Ba₅Ir₅Ga [No. 38]; DFT-r2SCAN; E_f: -0.33 eV atom⁻¹
LaAuO [No. 198]; r2SCAN+rVV10; ρ: 8.92 g/cm3; atomization energy per atom: 5.78 eV atom⁻¹
LiSc₃Al₃Si₂ [No. 189]; DFT-r2SCAN; ρ: 3.02 g/cm3; decomposition energy ΔE_d (compound minus competing phases): 39 meV per atom; atomization energy per atom: 4.32 eV atom⁻¹; total DOS at the Fermi energy: 0.34 per eV per atom
Mg₂FeH₆ [No. 225]; DFT-r2SCAN; average volume per atom: 7.1 Å³/atom; vs expt.: volume = 7.38 Å³/atom (diffraction)
BaSrHgSn [F-43m]; DFT-r2SCAN; ρ: 6.42 g/cm3; decomposition energy ΔE_d (compound minus competing phases): 6 meV per atom; atomization energy per atom: 2.63 eV atom⁻¹
NaCdAuO2 [I4mm]; r2SCAN+rVV10; theoretical direct band gap: 0.67 eV
Li3Zn2SbO6 [C2/m]; DFT-r2SCAN; net magnetization: 0.00 μB/atom
Cr3O8 [P-1]; r2SCAN+U; ρ: 3.13 g/cm3
MnAlSi [No. 43], non-spin-polarized; DFT-r2SCAN; ρ: 5.11 g/cm3; atomization energy per atom: 4.06 eV atom⁻¹
BaSrHfZrO₆ [No. 216]; DFT-r2SCAN; ρ: 6.80 g/cm3; decomposition energy ΔE_d (compound minus competing phases): 26 meV per atom; atomization energy per atom: 6.89 eV atom⁻¹
rhombohedral CoZrF₆; DFT-r2SCAN; maximum local moment m_max: 2.63 Bohr magnetons; magnetization: 0.29 T
CuB4O7 [Cmcm]; DFT-r2SCAN; ρ: 4.07 g/cm3; decomposition energy ΔE_d (compound minus competing phases): 25 meV per atom; atomization energy per atom: 6.30 eV atom⁻¹
RbMnFeS₃ [No. 20]; DFT-r2SCAN; average volume per atom: 23.2 Å³/atom
Li₆AgCl₈ [No. 225]; DFT-r2SCAN; theoretical band gap: 0.00 eV
cubic Ca₂Ge, temperature: 900, doping: 20; a constant relaxation time in r2SCAN with spin-orbit coupling; thermopower at 900 K for electron doping of 10²⁰ cm⁻³ within the constant scattering time approximation: -255 uV/K; Seebeck coefficient at 900 K and a hole concentration of 10²⁰ cm⁻³ in the constant relaxation time approximation: 509 uV/K
K2Pt2In [P4/mbm]; DFT-r2SCAN; ρ: 7.57 g/cm3; decomposition energy ΔE_d (compound minus competing phases): 94 meV per atom; atomization energy per atom: 3.34 eV atom⁻¹; total DOS at the Fermi energy: 0.57 per eV per atom
PaIr₂ [No. 227]; DFT-r2SCAN; ρ: 19.10 g/cm3; decomposition energy ΔE_d (compound minus competing phases): 85 meV per atom; atomization energy per atom: 7.71 eV atom⁻¹; total DOS at the Fermi energy: 0.72 per eV per atom
OsIrZn2 [P63/mmc]; DFT-r2SCAN; net magnetization: 0.00 μB/atom
FeV₃O₉ [No. 62]; r2SCAN+U; maximum local moment m_max: 3.99 Bohr magnetons; magnetization: 0.00 T; ferromagnetic stabilization energy relative to the lowest competing magnetic order: -2 meV per magnetic atom
Cs₂AgGdBr₆ [No. 225]; DFT-PBEsol; ρ: 4.86 g/cm3
FePO₄ [No. 1]; DFT-HSE06; theoretical direct band gap: 4.36 eV
RbAu [No. 137]; DFT-r2SCAN; ρ: 6.45 g/cm3; atomization energy per atom: 2.38 eV atom⁻¹; vs expt.: RbAu (CsCl type, Pm-3m): density = 6.78 g/cm³
CrV2O7 [P-1]; DFT-r2SCAN; net magnetization: 0.00 μB/atom
Ti₂CuSb₃ [No. 115]; DFT-PBE; ρ: 7.26 g/cm3; decomposition energy ΔE_d (compound minus competing phases): 58 meV per atom; atomization energy per atom: 3.99 eV atom⁻¹; total DOS at the Fermi energy: 0.83 per eV per atom